| compound | space group | case | functional | remark | calculated bandgap energy [eV] | experiment |
|---|---|---|---|---|---|---|
| hexagonal K1 Nb1 S2 | P-6m2, hexagonal | - | GW (G0W0@HSE06) | - | 1.35 | - |
| orthorhombic Sc2S3 (scandium(III) sulfide) | Pnma, orthorhombic | - | HSE06 | - | 0.86 | Sc2S3 (Fddd): band gap = 2.8 eV |
| orthorhombic Ag1 Al2 Si1 Sr1 | Imm2, orthorhombic | - | HSE06 | - | 0.00 | - |
| trigonal Al8 Sr3 Y1 | P3m1, trigonal | on the lattice of Ca3YAl8 | HSE06 | - | 0.00 | - |
| Nb2PtCu | C2/m | - | PBEsol | - | 0.00 | - |
| cubic Li1 Lu1 Ni1 Sn1 | F-43m, cubic | +1% biaxial strain in the (001) plane | PBEsol+DMFT | - | 0.33 | - |
| HfAu | P4/mmm | - | HSE06 | - | 0.00 | - |
| Mg2TeSe | P4/nmm | 4 + 4 superlattice | SOGGA11-X | - | 2.90 | - |
| trigonal ordered Cd0.25Zn0.75Se | P3m1, trigonal | - | TASK | - | 2.34 | Cd0.25Zn0.75Se (alloy, F-43m): band gap = 2.46 eV (film, 15 K, photoluminescence) |
| Ru2Ge3 | P-4c2 | - | rev-vdW-DF2 | - | 0.39 | band gap = 0.34 eV (tetragonal high-temperature phase, high-temperature phase, gap derived from resistivity, resistivity vs temperature) |
| tetragonal Cu1 In3 P2 Se2 | P-4m2, tetragonal | - | HSE06 | - | 0.87 | - |
| tetragonal HfSiO4 (hafnium silicate) | I41/amd, tetragonal | -3% uniaxial strain along [110] | HSE06 | - | 7.17 | unstrained HfSiO4 (amorphous): band gap = 6.0 eV |
| trigonal Se6 Sn2 Te1 | P-31m, trigonal | - | HSE06+D3(BJ) | - | 0.43 | - |
| monoclinic La1 S4 Tl2 Y1 | P2/m, monoclinic | +2.4% biaxial strain in the (001) plane | LAK | - | 2.21 | - |
| orthorhombic Cd1 Hg1 Mg1 Te3 | Imm2, orthorhombic | - | r2SCAN | - | 1.02 | - |
| cubic C1 Lu3 Sn1 | Pm-3m, cubic | - | HSE06 | - | 0.00 | - |
| orthorhombic C4 Fe1 O4 | Ibam, orthorhombic | on the lattice of RuC4O4 | r2SCAN+rVV10+SOC | - | 1.98 | - |
| rhombohedral Al3 Ni1 W2 | R-3m, rhombohedral | - | r2SCAN | - | 0.00 | - |
| HfSn2S6 | R-3 | at 2 GPa | optB88-vdW | doubtful: the gap is so narrow that the bands may be crossed or inverted | 0.06 | - |
| cubic Cd1 Ni4 Sc1 | F-43m, cubic | on the lattice of ScMnNi4 | HSE03 | - | 0.00 | - |
| tetragonal Rb2ZnCl4 (rubidium tetrachlorozincate) | I4/mmm, tetragonal | - | HSE06 | - | 4.78 | - |
| tetragonal Co1 Ga2 Nb1 | P4/mmm, tetragonal | -2% uniaxial strain along [100] | PBEsol | - | 0.00 | - |
| trigonal As2 Ga1 In2 Sb1 | P3m1, trigonal | -1.6% uniaxial strain along [0001] | r2SCAN | - | 0.00 | - |
| orthorhombic H3 Na2 Rb1 | Immm, orthorhombic | -0.75% uniaxial strain along [001] | r2SCAN | - | 3.54 | - |
| trigonal Cl6 Cs1 Li1 Te1 | P312, trigonal | at 4 GPa | PBEsol | - | 2.28 | - |
| cubic Ca1 Cu1 Y1 Zn1 | F-43m, cubic | - | PBEsol+SOC | - | 0.00 | - |
| trigonal Ca1 La1 Pt2 Zn2 | P-3m1, trigonal | on the lattice of SrLaPt2Zn2 | HSE06 | - | 0.00 | - |
| BaAu3Si | I4mm | - | TM | - | 0.00 | - |
| triclinic Ag1 Cd1 Cu1 S2 Se2 Sn1 | P1, triclinic | - | HSE06 | - | 0.96 | - |
| Hf2Sn2O | P-3m1 | - | HSE06 | - | 0.00 | - |
| rhombohedral Ga1 H6 Y1 | R-3m, rhombohedral | +1% biaxial strain in the (0001) plane | HISS | - | 0.00 | - |
| Ti3Mo2 | R-3m | -1% biaxial strain in the (0001) plane | HSE06 | - | 0.00 | - |